Computed values

Crystal  Space group  Case  measured  Functional  Theoretical energy gap [eV]
LiBaAlSb2  I-4m2  -  -  SOGGA11  0.4
tetragonal In₂BP₃  I4̄m2  -  -  GGA-PBEsol  0.2
VCo  Pm-3m  -  -  HISS  0.0
tetragonal ordered In₀.₅Al₀.₅Sb  P4̄m2  -1% equibiaxial strain in (001)  -  GGA-PBEsol  0.5
orthorhombic MgMnPt₂  Pmmm  4.5 GPa  -  HSE  0.0
rhombohedral Al₆GaP₃As₄  R3m  -  -  optB88-vdW  1.3
orthorhombic BaLaAgS₂Se  Cmcm  -  -  HSE  2.5
monoclinic KNaIn₂Br₄  P2/m  -  -  r²SCAN  2.7
trigonal PtNiSi  P3m1  uniaxially strained by +3.6% along [11̄00], zero transverse strain  unstrained PtNiSi (P-62m): band gap = 0 eV (metallic, no gap)  HSE  0.0
Rb2WO2F4  C2/m  on the lattice of K2WO2F4  -  HSE  4.2
Y2CBr2  R-3m  +2.4% shear strain between [11-20] and [0001]  -  DD-RSH-CAM  1.9
ScSe2  C2/m  -  -  GGA-PBEsol  0.0
LaNiO3  R-3c  -  band gap = 0 eV (a metal, no gap)  HSEsol  0.0
orthorhombic ordered Mg₀.₇₅Zn₀.₂₅O  Pmmm  12 GPa  -  r²SCAN+rVV10  4.2
rhombohedral BeHg₂Zn₂Te₅  R3m  -  -  DD-r²SCANH+SOC  0.9
high-pressure clinoenstatite (magnesium metasilicate)  -  -2.25% equibiaxial strain in (001)  unstrained MgSiO3 (enstatite, Pbca): band gap = 8.8 eV (300 K, normal-incidence specular reflectance)  SCAN0  7.9
cubic HfAuCu₄  F4̄3m  2 GPa  -  HSE  0.0
Ga2S2Te  I41md  -  -  optPBE-vdW  2.0
orthorhombic Co₂Al₂PbSi  Imma  -  -  HISS  0.0
AlSe  R-3m  -  -  PBEsol0  2.6
tetragonal TaIr  P4/mmm  -  -  HISS  0.0
TlHCl2  R-3m  -  -  r²SCAN  4.0
WCo2Ni  I4/mmm  -  -  HSE  0.0
CuSc2InN  P4/mmm  -  -  r²SCAN  0.0
rhombohedral ordered Mg₀.₈Cd₀.₂Te  R3m  -  -  HSE  2.6
rhombohedral Ga₆NP₄As  R3  -  -  DFT-LDA  0.3
monoclinic MoCu  P2₁/m  at the lattice parameters of MoAg  -  GGA-PBEsol  0.0
Hf2Au3Li  P4mm  on the lattice of Hf2Au3Cu  -  GGA-PBEsol  0.0
AgCdPO4  I-4  on the lattice of NaCdPO4  -  r²SCAN0  4.1
PdO2  P63mc  +1.5% biaxial strain in the (0001) plane, other dimensions held  -  HSE06+D3(BJ)  2.5
cubic LuAl  Pm3̄m  uniaxially strained by +0.8% along [001]  -  HSE  0.0
orthorhombic RbAgGaF₅  Pmmm  at the lattice parameters of RbKGaF₅  -  HSE  5.2